crystal & symmetry & system & functional & remark & result & measured \\
\hline
Ca$_{2}$GdIn$_{9}$ & No. 139 & - & SevenNet-l3i5 (machine-learned potential) & without LO-TO splitting & highest phonon wavenumber at q = 0 (without LO–TO splitting) 136 1/cm & - \\
Pb3CdSe2Te2 & R-3m & -1.5% biaxial strain in the (11-20) plane & DFT (PBEsol) & - & mean atomic volume 28.7 Å3/atom & - \\
AgInGa$_{5}$ & No. 123 & +1.2% (110) biaxial strain & PET-OMat-S (machine-learned potential) & doubtful: it relaxed to a cell whose proportions differ from the given one's by over 8% & ΔE vs. the undeformed cell 0.934 meV per atom; average in-plane stress (tensile positive) 0.615 GPa & - \\
C$_{4}$H$_{4}$AlI$_{3}$N$_{2}$ & No. 2 & - & DFT-LDA & doubtful & electron effective mass 4.61 m₀ & - \\
Ti$_{5}$Co$_{4}$Cu & No. 123 & - & v2-sregTM & - & computed VBM–CBM gap 0.00 eV & - \\
C$_{10}$H$_{6}$N$_{4}$O$_{4}$ & No. 69 & - & rVV10 & - & mean atomic volume 9.6 Å3/atom & volume 9.86 Å³/atom (293 K, diffraction) \\
AlIn2Se3 & P1 & - & HSE06+D3 & - & distance from Al to its farthest first-shell neighbor 2.694 Å & - \\
ordered Fe$_{3}$Sn$_{0.5}$Ge$_{0.5}$ & No. 123 & constrained to the Fe$_{6}$GaGe lattice & r2SCAN meta-GGA & - & DOS within ~0.2 eV of E$_{F}$ 0.461 states/eV per atom; spin polarization near E$_{F}$ -4.83 %; largest on-site spin moment 2.606 μB & - \\
Ti$_{2}$NbHfSi$_{4}$ & No. 47 & constrained to the Ti$_{2}$NbVSi$_{4}$ lattice & vdW-DF2 & - & computed VBM–CBM gap 0.00 eV & - \\
ordered Mg$_{0.5}$Zn$_{0.5}$GeO$_{2}$ & No. 25 & - & rev-vdW-DF2 & - & formation energy -1.47 eV/atom & - \\
BaLi$_{2}$Pd & No. 63 & - & r2SCAN meta-GGA & - & mass density 4.201 g/cm³; mean nearest-neighbour distance 2.826 Å; lattice parameter along the a axis 4.349 Å; unit cell dimension b 11.47 Å; c 8.167 Å; average of the 6 shortest interatomic distances from the Li site 2.807 Å & - \\
Mn2C & P63/mmc & - & r2SCAN meta-GGA & - & c$_{33}$ 795.1 GPa; c$_{44}$ 221.4 GPa; Poisson's ratio ν$_{H}$ in the Hill approximation 0.221; longitudinal sound velocity v$_{l}$ (polycrystalline) 9.148 km/s; polycrystalline transverse sound velocity 5.475 km/s; θ$_{D}$ from the mean sound velocity 877.5 K & - \\
Cr$_{2}$Cu$_{5}$Ni & No. 139 & - & HSE06 hybrid DFT & - & DOS within ~0.2 eV of E$_{F}$ 0.191 states/eV per atom; spin polarization near E$_{F}$ 26.68 %; largest on-site spin moment 3.758 μB & - \\
Rh & No. 225 & -1% uniaxial deformation along [110] & PBEsol+DMFT & - & computed VBM–CBM gap 0.00 eV & unstrained Rh (Fm-3m): band gap 0 eV (a metal, no gap) \\
BaHSI & P63mc & - & DFT-LDA & - & c$_{33}$ 34.15 GPa; c$_{44}$ 8.68 GPa; Poisson's ratio ν$_{H}$ in the Hill approximation 0.413; longitudinal sound velocity v$_{l}$ (polycrystalline) 2.686 km/s; polycrystalline transverse sound velocity 1.034 km/s; θ$_{D}$ from the mean sound velocity 111.4 K & - \\
YTaIr$_{2}$Sb$_{2}$ & No. 31 & - & PET-MAD-S 1.6 (machine-learned potential) & - & mean atomic volume 21.6 Å3/atom & - \\